First-principles data

Cd2AlPN4 (Pmn21) by DFT (r2SCAN) => volume 12.1 Å³ per atom
Pb2SeTe (Pmc21) by PET-OMat-S (machine-learned potential) => volume 40.0 Å³ per atom
Cu2Co (P-62m) by PET-OMat-S (machine-learned potential) => volume 11.6 Å³ per atom
Rb2ScInI4Br2 (P-1) by SevenNet-l3i5 (machine-learned potential) => volume 43.7 Å³ per atom
V2Nb2CN3 (Pm) by DFT (r2SCAN) => volume 9.9 Å³ per atom
Al4ZnAs4S (R3m) by DFT (PBEsol) => volume 22.2 Å³ per atom
SrSiP (P4/nmm) by hybrid DFT (HSE06) => volume 25.3 Å³ per atom
HgCdSe2 (P3m1) by DFT (PBEsol) => volume 28.5 Å³ per atom
AlTa6Ge (Pm-3) by DFT (r2SCAN) => volume 17.2 Å³ per atom
HfSnSe3S (Cm) by HSE06+D3(BJ) => volume 23.8 Å³ per atom
CaSr2BaS4 (Cmmm) by DFT (LDA) => volume 25.9 Å³ per atom
SnZrHfS6 (R3), 0.5 GPa by DFT (LDA) => volume 21.0 Å³ per atom
Zn3HfTi2 (P4/mmm) by DFT (PBEsol) => volume 15.7 Å³ per atom
Pd by DFT (LDA) => volume 14.1 Å³ per atom; vs measured: volume 14.71 Å³/atom (diffraction)
CdTl2GeS4 (I-42m) by DFT (r2SCAN) => volume 25.2 Å³ per atom
Cd2MgS3 (I-4m2) by DFT (LDA) => volume 23.1 Å³ per atom
NiBaO3 (P63mc), (0001)-plane biaxial strain: +1% by DFT (PBEsol) => volume 13.2 Å³ per atom; vs measured: unstrained NiBaO3 (P63mc): volume 13.20 Å³/atom (diffraction)
NaCl (P42/mnm) by DFT (r2SCAN) => volume 30.5 Å³ per atom; vs measured: NaCl (Fm-3m): volume 21.99 Å³/atom (293 K, diffraction)
SnCd2SiAs4 (I-42m), [100] axis strained uniaxially by +3.6% by MACE-MPA-0 (machine-learned potential) => volume 27.4 Å³ per atom
GaY3O6 (Cmc21), 12 GPa by DFT (r2SCAN) => volume 12.4 Å³ per atom
B5P3AsSb (R3m) by GFN1-xTB (tight binding) => volume 13.1 Å³ per atom
BaSr3O4 (Pm-3m), +1% biaxial strain in the (001) plane by optB88-vdW => volume 18.8 Å³ per atom
Ag2Cs2Si3C (Pmm2) by DFT (PBEsol) => volume 42.8 Å³ per atom
RbBr (P63/mmc) by DFT (r2SCAN) => volume 41.5 Å³ per atom; vs measured: RbBr (Fm-3m): volume 40.65 Å³/atom (diffraction)
Mg2SeTe (R-3m), -0.8% biaxial strain in the (0001) plane by DFT (r2SCAN) => volume 23.0 Å³ per atom
NiPtMoV (Pmmm) by TM => volume 13.4 Å³ per atom
GaAgP2Se5S (P1) by HSE06+D3 => volume 23.6 Å³ per atom
Cu4RhPtMg2 (I4/mmm) by DFT (LDA) => volume 12.8 Å³ per atom
In2BP3 (I-4m2) by LAK => volume 21.1 Å³ per atom
BiSbSe3 (Pmn21) by SevenNet-0+D3(BJ) (machine-learned potential) => volume 26.7 Å³ per atom
InPdTiMg (P4mm) by vdW-DF => volume 19.4 Å³ per atom
AlInRb2S4 (P2/m) by optPBE-vdW => volume 24.2 Å³ per atom